| formula | space group | system | theory | remark | result | lab value |
|---|---|---|---|---|---|---|
| magnesium metasilicate post-perovskite | Cmcm | -2% (001) biaxial strain | SCAN+rVV10 | - | theoretical Eg 6.35 eV | unstrained MgSiO3 (enstatite, Pbca): band gap 8.8 eV (300 K, normal-incidence specular reflectance) |
| GaCoAu4 | Cmmm | - | GGA-PBEsol | - | enthalpy of formation 0.02 eV atom⁻¹ | - |
| NbSe2Cl2 | - | sheet, +2% uniaxial strain in its plane, at right angles to a shortest lattice vector, other dimensions held | r²SCAN | - | VBM depth below vacuum 5.50 eV | - |
| ScAuPd | P4/mmm | - | TM | - | enthalpy of formation -0.74 eV atom⁻¹ | - |
| In4NAs2Sb | R3m | -1% [0001] uniaxial strain | GGA-PBEsol | - | mean atomic volume 26.1 Å³ per atom | - |
| CdTiMg2 | P4/mmm | - | PBEsol+SOC | - | density of states within about 0.2 eV of the Fermi energy 0.979 states/eV per atom; average band velocity magnitude at EF 3.005 10⁵ m/s | - |
| TaSnTiS6 | R3 | - | r²SCAN | - | density of states within about 0.2 eV of the Fermi energy 0.199 states/eV per atom | - |
| Lu3O4Br | P4/mmm | - | r²SCAN | - | mean atomic volume 16.4 Å³ per atom | - |
| VWTa2O8 | P3m1 | - | r²SCAN+rVV10 | doubtful: the cells may be in different spin or electronic states, so their differences needn't come from the stated change | density of states within about 0.4 eV of the Fermi energy 0.327 states/eV per atom; spin polarisation of the electronic states near the Fermi level -17.11 % | - |
| V2CoBaAgNaO8 | P3m1 | - | PET-OMat-S (machine-learned potential) | - | elastic stiffness constant C44 12.59 GPa; Poisson's ratio (Voigt–Reuss–Hill average) 0.397; longitudinal wave velocity of the polycrystalline aggregate 4.583 km s⁻¹; aggregate shear-wave velocity VS 1.896 km s⁻¹; Debye temperature from elastic wave velocities 263.6 K | - |
| carbon dioxide | P4_2/mnm | at p = 4 GPa | LAK | - | average electron effective mass 0.71 m0 | - |
| C4H14F2CoN2O6 | P2_1/c | - | HISS | - | maximum spin magnetic moment on a single atom 2.754 Bohr magnetons | - |
| Ag2LiPt5 | I4/mmm | +3% (001) biaxial strain | PET-MAD-S 1.6 (machine-learned potential) | - | E(ε) − E(0) 12.85 meV atom⁻¹; average in-plane stress (σxx + σyy)/2 (tensile > 0) 4.078 GPa | - |
| Ga2As2Se3Te3 | P2/m | +0.5% [010] uniaxial strain | HSE | - | density of states within about 0.2 eV of the Fermi energy 0.240 states/eV per atom | - |
| CoBa3C4 | C2/m | - | optB86b-vdW | doubtful: it includes the strain energy of another functional's geometry | enthalpy of formation -0.09 eV atom⁻¹ | - |
| pyrite-type SiN2 | - | - | LDA | - | theoretical smallest valence-to-conduction band gap at the same k-point 5.865 eV | - |
| LiCuZnHfS4 | P222 | -2% uniaxial strain along [010] | GGA-PBEsol | - | E(ε) − E(0) 0.834 meV atom⁻¹; uniaxial stress σ (positive in tension) -0.622 GPa | - |
| CuY3O | P4/mbm | - | GGA-PBEsol | without LO-TO splitting | highest-frequency Γ mode without LO–TO splitting 389 1/cm | - |
| AgSrAsS4 | I-4 | - | r²SCAN | doubtful | reciprocal of the direction-averaged inverse hole effective mass 5.967 m0 | - |
| ZnFeSr2O6 | Fm-3m | - | PBEsol+DMFT | - | highest long-lived on-site d-electron moment in the paramagnetic (PM) phase 2.888 Bohr magnetons; largest instantaneous d-shell moment m_inst 3.156 Bohr magnetons | - |
| ZrHfS2Se2 | Cm | - | DD-RSH-CAM | - | theoretical Eg 1.45 eV | - |
| B2 lead monotelluride | - | - | OFR2 | - | mean atomic volume 30.3 Å³ per atom | PbTe (Fm-3m): volume 33.73 Å³/atom (diffraction) |
| InB4P4Sb | Imm2 | - | optB88-vdW | - | theoretical Eg 0.00 eV | - |
| Cd3ZnS2Te2 | Pmm2 | - | Stillinger-Weber (force field) | - | incompressibility 55 GPa | - |
| Gd4Rb3CsS8 | R-3m | keeping the CsRb3Gd4Se8 lattice | r²SCAN | - | VRH shear modulus G 19.78 GPa; E_Hill 47.30 GPa; elastic stiffness constant C11 63.30 GPa; elastic stiffness constant C12 13.09 GPa; elastic stiffness constant C13 7.39 GPa; elastic stiffness constant C33 52.30 GPa | - |
| Pd3InSn2 | P-6m2 | at 4 GPa | r²SCAN | - | theoretical Eg 0.00 eV | - |
| WTiZr2N4 | C2/m | - | GGA-PBEsol | - | mean atomic volume 10.6 Å³ per atom | - |
| SnTaHfS6 | P3m1 | - | r²SCAN+D3(BJ) | - | theoretical density 5.766 g/cm³; mean nearest-neighbour distance 2.520 angstrom; unit-cell parameter a 3.551 angstrom; c-axis length 17.69 angstrom; ⟨d⟩ from the S site to its 3 NNs 2.521 angstrom | - |
| RuW11 | Immm | - | PET-OMAD-S (machine-learned potential) | - | mean atomic volume 15.5 Å³ per atom | - |
| InLi2RhLa4 | R-3m | - | MACE-MPA-0 (machine-learned potential) | - | incompressibility 33 GPa | - |
| Si4CSn3 | Cm | at p = 0.5 GPa | r²SCAN | - | unit-cell parameter a 12.83 angstrom; lattice parameter b 3.929 angstrom; c-axis length 6.952 angstrom; theoretical density 4.610 g/cm³; mean nearest-neighbour distance 2.244 angstrom; minimum first-shell coordination distance d_min of C 1.902 angstrom | - |
| VZrS3Se | Pm | - | r²SCAN | - | density of states within about 0.2 eV of the Fermi energy 0.322 states/eV per atom; spin polarisation of the electronic states near the Fermi level 80.98 %; maximum spin magnetic moment on a single atom 1.248 Bohr magnetons | - |